Computed values

Task: estimate the PET-OMat-S (machine-learned potential) result for TaNb2Ru9 (space group Cmmm) (+1.6% biaxial (100) strain at constant perpendicular cell length).
Answer: strain-induced change in total energy 13.15 meV/atom and mean in-plane stress σ∥ (positive = tensile) 8.559 GPa

In experiments on unstrained PbTiO3 (P4mm), the density is 7.9 g/cm³ (single crystal). In experiments on unstrained PbTiO3 (tetragonal perovskite, P4mm), a = 3.904, c = 4.15 Å (298 K).
Q: What does PBEsol give for tetragonal PbTiO3 (space group P4mm) (-2% biaxial strain in the (110) plane)?
A: The a is 3.846 Å, the ρ is 8.158 g/cm^3, the mean nearest-neighbor separation is 1.993 Å, the d_max from Ti to its first coordination shell is 1.953 Å and the out-of-plane strain ε⊥ for the (110) orientation is 1.150 %.

As measured, Y (P63/mmc) has a volume of 33.79 Å³/atom (diffraction).
Q: What does r2SCAN give for hcp Y (space group P63/mmc)?
A: The cell volume per atom is 34 Å3/atom.

As measured, LiTaO3 (R3c) has a formation enthalpy of -1416 kJ/mol (rhombohedral, powder, 298 K, oxide melt solution calorimetry with thermochemical cycle).
Q: What does PBE give for ferroelectric LiTaO3 (starting from the monoclinic Cc structure)?
A: The heat of formation is -2.7 eV per atom.

In experiments on unstrained Sr2VO4 (I4/mmm), the volume is 13.22 Å³/atom (diffraction).
Q: What does PET-OMat-S (machine-learned potential) give for α-Sr2VO4 (space group I4/mmm) (ε_biax = +1.5% in the (110) plane)?
A: The cell volume per atom is 14 Å3/atom.

Q: What does PBEsol give for double perovskite La2CrFeO6 (space group R-3) (-1.5% uniaxial deformation along [1-100])?
A: The largest local magnetic moment (spin contribution) is 3.759 Bohr magnetons, the strain-induced change in total energy is -0.701 meV/atom and the σ (uniaxial, tension positive) is -0.268 GPa.

Q: What does SevenNet-0+D3(BJ) (machine-learned potential) give for Si4N4SO (space group Cm)?
A: The cell volume per atom is 12 Å3/atom.

Task: estimate the PET-MAD-S 1.6 (machine-learned potential) result for Nb4CAs3 (space group P3m1).
Answer: heat of formation -0.6 eV per atom

Q: What does r2SCAN give for a sheet of VNi3Te8 (+1.5% biaxial strain in its plane)?
A: The N(E) within ~0.2 eV of EF is 0.464 states/eV per atom, the DOS spin polarization near EF is 28.04 % and the largest local magnetic moment (spin contribution) is 1.676 Bohr magnetons.

Q: What does optB88-vdW give for In2Cu (space group Fm-3m) (pressurized to 20 GPa)?
A: The cell volume per atom is 18 Å3/atom.

Q: What does optB88-vdW give for Ru2Pt (space group Immm)?
A: The N(E) within ~0.2 eV of EF is 0.825 states/eV per atom and the average vF is 4.915 10⁵ m/s.

Task: estimate the PBEsol result for MgNi2O3 (space group P-3m1) (-2% biaxial strain in the (0001) plane).
Answer: a 2.912 Å, lattice parameter c 7.251 Å, ρ 5.917 g/cm^3, mean nearest-neighbor separation 2.068 Å, shortest Mg nearest-neighbour distance 2.063 Å and d_max from Mg to its first coordination shell 2.063 Å

Task: estimate the TPSS result for Li2AgSn (space group F-43m) (pressurized to 20 GPa).
Answer: N(E) within ~0.2 eV of EF 0.210 states/eV per atom and average vF 11.56 10⁵ m/s

Task: estimate the WC result for ZrGeO4 (space group Cmmm).
Answer: calculated energy band gap 1.2 eV

Task: estimate the MACE-MPA-0 (machine-learned potential) result for Sc3Mn3Sn2 (space group P-6m2).
Answer: K0 48 GPa

Task: estimate the HSE06@PBE result for an isolated sheet of GaTe (fixed GaSe cell).
Answer: calculated direct band gap 2.976 eV

Q: What does HSE06@PBE give for an isolated sheet of Sn2SSe3?
A: The calculated energy band gap is 1.4 eV.

Q: What does LDA give for PbZn2PSb (space group P4mm) (pressurized to 3 GPa)?
A: The cell volume per atom is 22 Å3/atom.

Q: What does PBE give for HfGeO4 (space group I-4m2)?
A: The elastic constant C13 is 132.0 GPa, the elastic constant C33 is 250.7 GPa, the elastic constant C44 is 46.61 GPa, the Poisson's ratio from the Hill-averaged bulk and shear moduli is 0.348, the longitudinal sound speed in the polycrystalline material is 6.105 km s⁻¹ and the transverse wave speed cT in a polycrystalline solid is 2.947 km s⁻¹.

Q: What does PBEsol give for NbZr3O8 (space group P-4m2) (pressurized to 1.5 GPa) (remark: doubtful)?
A: The N(E) within ~0.4 eV of EF is 0.254 states/eV per atom.

In the lab, Li2GeO3 (Cmc21) shows an optical gap of 6.0 eV.
Q: What does PBEsol give for Li2GeO3 (space group Cmc21)?
A: The calculated direct band gap is 3.768 eV.

Task: estimate the PBEsol result for InAuSb2 (space group P-4m2).
Answer: calculated energy band gap 0.0 eV

Task: estimate the PBEsol result for Zn3S2Se (space group I-4m2) (ε_biax = -0.5% in the (001) plane) (remark: without LO-TO splitting).
Answer: maximum zone-center phonon frequency (no LO-TO splitting) 324 cm-1

In experiments on Ga2PAs (alloy, F-43m), the band gap is 2.0 eV (300 K).
Q: What does HSE06 give for CuPt-ordered Ga2PAs (space group R3m)?
A: The calculated energy band gap is 1.6 eV.

Q: What does LAK give for hexagonal YAlO3 (space group P63/mmc)?
A: The calculated direct band gap is 4.981 eV.

Q: What does PET-OMat-S (machine-learned potential) give for WCr3Al2C2 (space group P3m1)?
A: The K0 is 176 GPa.

As measured, unstrained NbSi2 (P6222) has a band gap of 0 eV (a metal, no gap).
Q: What does r2SCAN give for C40 NbSi2 (+3% uniaxial deformation along [1-100])?
A: The calculated energy band gap is 0.0 eV.

Task: estimate the PBEsol result for Sr2CaTeO6 (space group C2/m).
Answer: avg. NN distance at the Ca site (6 neighbors) 2.266 Å

Task: estimate the SevenNet-l3i5 (machine-learned potential) result for TiMo (space group Cmmm) (+1% uniaxial deformation along [010]) (remark: without LO-TO splitting).
Answer: maximum zone-center phonon frequency (no LO-TO splitting) 225 cm-1

Q: What does r2SCAN give for Co2Ni3Si10 (space group Immm) (+3% uniaxial strain along [100], other dimensions held)?
A: The mean nearest-neighbor separation is 2.311 Å, the shortest Co nearest-neighbour distance is 2.292 Å and the d_max from Co to its first coordination shell is 2.336 Å.

Experiment gives InSb (F-43m) a volume of 33.85 Å³/atom (diffraction).
Task: estimate the r2SCAN result for rock-salt InSb (space group Fm-3m).
Answer: cell volume per atom 28 Å3/atom

Task: estimate the PET-MAD-S 1.6 (machine-learned potential) result for YScN2 (space group P4/mmm).
Answer: arithmetic mean of the Voigt and Reuss shear moduli 135.7 GPa, VRH-averaged elastic modulus E 318.1 GPa, elastic constant C11 337.7 GPa, elastic constant C12 75.40 GPa, elastic constant C13 70.24 GPa and elastic constant C33 347.7 GPa